Computed values

formula, symmetry, case, method, remark, result, experimental value
Bi2CrS4Cl, "C2/m, no. 12", -, r2SCAN+rVV10, -, "hole mass in the heaviest direction 3.68 mₑ; holes' distance to the next band at their edge 0.25 eV; electrons' least distance to the next band, among the states near their edge 0.13 eV; holes' least distance to the next band, among the states near their edge 0.01 eV", -
As8O11, "P-1, no. 2", -, "r2SCAN with independent particles and G0W0's gap, at long wavelengths", -, long-wave birefringence by independent particles 0.089; long-wave refractive index by independent particles 1.89, -
FeSeS, "P21/c, no. 14", "temperature: 300, grain: 50", Boltzmann equation in PET-MAD (on a structure that the potential relaxed and DFT didn't), -, "mean lattice thermal conductivity at 300 K by the Boltzmann equation in a learned potential 21.90 W/(m K); lattice thermal conductivity in its best direction at 300 K by the Boltzmann equation in a learned potential 23.70 W/(m K); lattice thermal conductivity in its worst direction at 300 K by the Boltzmann equation in a learned potential 20.3 W/(m K); ratio of the best direction's lattice thermal conductivity to the worst's at 300 K by the Boltzmann equation in a learned potential 1.16; mean lattice thermal conductivity with one isotope of each element at 300 K by the Boltzmann equation in a learned potential 23.50 W/(m K); mean width of the phonons, as a share of their frequency, at 300 K by the Boltzmann equation in a learned potential 0.3 %", -
CaB3O5F, "P21, no. 4", -, "r2SCAN, of the electrons alone, at long wavelengths", -, refractive index 1.577; birefringence 0.106, -
Na2Ra, P63/mmc, -, r²SCAN, -, magnetic moment 0.0 μB per atom, -
Zn2P2Se6 (zinc phosphorus triselenide), "P-31c, no. 163", -, DD-RSH-CAM with spin-orbit coupling, -, theoretical excess of the least direct gap over the band gap by DD-RSH-CAM 0.17 eV, -
Ca3N, "R-3, no. 148", -, r²SCAN, -, volume 28 Å³ per atom, -
ZrFe2Si2, "I4/mmm, no. 139", -, r²SCAN, -, magnetic moment 0.0 μB per atom, -
LiBO2, Cmc21, -, HSE, -, volume 7 Å³ per atom, LiBO2 (P21/c): volume = 9.26 Å³/atom (diffraction)
cubic tin telluride, -, -, r2SCAN+rVV10, -, density 6.45 g/cm³; energy above competing phases -39 meV/atom; cohesive energy 3.27 eV/atom; states at Fermi level 0.00 per eV per atom, "density = 6383 kg/m³ (rock salt, 300 K), cohesive energy = 568 kJ/mol, or 2.94 eV per atom (heats of formation)"
Tc2O5F4, "P-1, no. 2", -, "r2SCAN+rVV10 with independent particles and HSE06's gap, at 589 nm", -, "birefringence at 589 nm, if that lies below the direct gap 0.397; refractive index at 589 nm, if that lies below the direct gap 2.35", -
Cs2AgCuI4, "P-4m2, no. 115", -, r2SCAN+rVV10, without LO-TO splitting, highest zone-center phonon 126 cm⁻¹, -